r2SCAN0 run on marcasite CrSb₂ (remark: in its own antiferromagnetic order) finished: net magnetic moment μ = 0.00 μ_B/atom; vs experimental value: CrSb2 (I4/mcm): saturation moment per atom 0.4 μB (saturation moment)
PBE+D3 run on EuWO4 (I41/a) (remark: D3 may have made this false) finished: net magnetic moment μ = 1.17 μ_B/atom
B3LYP run on MnPS₃ (C2/m) (remark: it relaxed far from the starting structure; in its own antiferromagnetic order) finished: net magnetic moment μ = 0.00 μ_B/atom
r2SCAN meta-GGA run on β-pyrochlore Os₂KO₆ (remark: in its own antiferromagnetic order) finished: net magnetic moment μ = 0.00 μ_B/atom